Calculated properties

We ran r2SCAN on ThPb (I4_1/amd) and found that its volume is 31 Å³ per atom. As measured, it has a volume of 29.15 Å³/atom (diffraction).
We ran r2SCAN on BaSrHg4 (P6/mmm) and found that its volume is 31 Å³ per atom.
When Nb2MnRu (Fm-3m) is calculated with r2SCAN, the volume is 15 Å³ per atom.
When IrI2Br (C2/m) is calculated with r2SCAN+rVV10, the volume is 31 Å³ per atom.